With r2SCAN+SOC, we obtain for the (11-20) surface of Cu3Sn intermetallic (P63/mmc) (13.7 Å slab) a work function of 4.51 eV.
With TASK, we obtain for the rock-salt indium monoselenide(001) surface (Fm-3m) (17.4 Å slab) a work function of 4.00 eV. When InSe (R3m) is measured, the work function is 4.5 eV ((001) face, XPS secondary-electron cutoff).
With DFT (PBEsol), we obtain for the (110) surface of HfZr4C4N (I4/mmm) (4.6 Å film) a work function of 2.91 eV.
With HSE12s, we obtain for the (001) surface of scandium sulfide (Sc5S2) (C2/c) (15.5 Å slab) a work function of 3.37 eV.
Calculations on the (110) surface of AuCu3 intermetallic (Pmmm) (4.3 Å slab) with r2SCAN meta-GGA yield a work function of 4.98 eV.
With BEEF-vdW, we obtain for the (10-10) surface of Mg3RhCu2 intermetallic (P-3m1) (15.2 Å slab) a work function of 3.96 eV.
With r2SCAN meta-GGA, we obtain for the (001) surface of Mg3Pd3Ga2 intermetallic (Cmcm) (6.5 Å slab) a work function of 4.27 eV.
Calculations on the (100) surface of tantalum tungsten titanium carbide (Ta2WTiC4) (I-4m2) (8.8 Å slab) with DFT (PBEsol) yield a work function of 3.81 eV.
With OFR2, we obtain for the (001) surface of Ba2MoO4 (I4/mmm) (13.5 Å film) a work function of 1.28 eV.
Calculations on the (001) surface of RuAsTe (P21/c) (8.8 Å film) with optB88-vdW yield a work function of 4.77 eV.
With r2SCAN+D3(BJ)+SOC, we obtain for the (001) surface of lanthanum rhodium silicide (LaRhSi) (P213) (12.7 Å slab) a work function of 3.24 eV.
Calculations on the (111) surface of Sc6Ga2N (Fm-3m) (20.1 Å film) with r2SCAN+rVV10 yield a work function of 3.90 eV.